bertrandite (Be4Si2O7(OH)2) was studied in DFT-PBEsol, where its bulk modulus equals 66 GPa. When it is measured, the bulk modulus is 70 GPa (bertrandite, single crystal, isothermal, static compression).
Within revPBE, K3CdB5O10 in P21/c (remark: it relaxed far from the starting structure) is found to have a volume of 15.8 Å³/atom. Measurements on it find a volume of 13.75 Å³/atom (296 K, diffraction).
Within DFT-r2SCAN, rock salt potassium chloride is found to have an isotropic shear modulus of 10.4 GPa, an isotropic Young's modulus of 26.6 GPa, an isotropic Poisson's ratio of 0.271, an elastic constant C11 of 46.3 GPa, an elastic constant C12 of 5.8 GPa and an elastic constant C13 of 5.8 GPa. Experimentally, it has a shear modulus of 10 GPa, a Young's modulus of 24 GPa (298 K, forged single crystal), a Poisson's ratio of 0.27 (sylvite, isotropic polycrystal average), a C11 of 40.69 GPa (cubic, single crystal, 298 K) and a C12 of 6.6 GPa (rocksalt).
Within HSE06+D3, Mn2Al3Si3O11(OH)3 in P21/m (remark: D3 may have made this false; in its own antiferromagnetic order) is found to have a magnetic moment of 0.00 μB/atom.
Within DFT-r2SCAN, cubic niobium carbide is found to have an isotropic Poisson's ratio of 0.220, an elastic constant C11 of 678 GPa and an elastic constant C33 of 678 GPa. Measurements on it find a Poisson's ratio of 0.22 (experiment of Brown et al. 1966) and a C11 of 620 GPa (rock salt, single crystal).
Within MACE-MPA-0 (a learned potential that was trained on PBE), at its own relaxed structure and not DFT's, FeB-type lanthanum monosilicide is found to have a formation energy of -0.76 eV/atom. In the lab, it shows a formation enthalpy of -130 kJ/mol (298 K).
chalcopyrite cadmium germanium arsenide in I-42d, tetragonal was studied in r²SCAN+D3, where its elastic constant C33 equals 83.6 GPa, its elastic constant C44 equals 43.1 GPa and its elastic constant C66 equals 40.5 GPa. Experiment gives it a C33 of 83.4 GPa (tetragonal, single crystal, 298 K), a C44 of 42.1 GPa (chalcopyrite, single crystal, 290 K, ultrasonic wave velocity) and a C66 of 42.3 GPa (single crystal).
Within BLYP, iron pyroborate in P-1, triclinic is found to have a lattice constant a of 3.219 Å, a lattice constant b of 6.427 Å, a lattice constant c of 9.328 Å, a cell angle α of 103.92 degrees, a cell angle β of 90.17 degrees and a cell angle γ of 92.05 degrees. As measured, it has a = 3.231, b = 6.157, c = 9.355 Å (single crystal, single-crystal diffraction, on the paper's own axes).
Within RPBE, K2Mo2O7 in P-1 (remark: it relaxed far from the starting structure) is found to have a volume of 19.3 Å³/atom. When it is measured, the volume is 15.79 Å³/atom (diffraction).
manganese(II) bromide in P-3m1, trigonal was studied in LAK (remark: in its own antiferromagnetic order), where its magnetic moment equals 0.00 μB/atom.
Within DFT-PBE, monoclinic strontium aluminate is found to have a formation energy of -3.04 eV/atom. Experimentally, it has a formation enthalpy of -2338.9 kJ/mol (298 K).
Within SCAN, vanadium(III) chloride in R-3, rhombohedral is found to have a volume of 24.0 Å³/atom. Experiment gives VCl3 (R-3) a volume of 22.62 Å³/atom (diffraction).
cobalt antimonate in P42/mnm, tetragonal was studied in vdW-DF-cx (remark: in its own antiferromagnetic order), where its magnetic moment equals 0.00 μB/atom.
erbium phosphate in I41/amd, tetragonal was studied in DFT-HSE06, where its highest phonon at Γ with LO-TO splitting equals 1208 cm⁻¹.
Within RPBE, tephroite (manganese orthosilicate) (remark: in its own antiferromagnetic order) is found to have a magnetic moment of 0.00 μB/atom.
hcp Tc in P63/mmc was studied in DFT-r2SCAN, where its elastic constant C33 equals 575 GPa, its elastic constant C44 equals 113 GPa and its elastic constant C66 equals 126 GPa.